anatase titanium dioxide (I4_1/amd), (101) face, 3.5-Å-thick slab by r²SCAN+D3(BJ)-ATM => calculated smallest direct gap 3.804 eV; vs experimental value: bulk TiO2 (anatase, I41/amd): smallest direct gap 3.98 eV (experiment quoted from earlier work)
Ag2Sn3Se8 (C2/m) by DFT (PBEsol) => cell length a 12.67 Å, unit-cell edge length b 7.565 Å, c-axis length 6.930 Å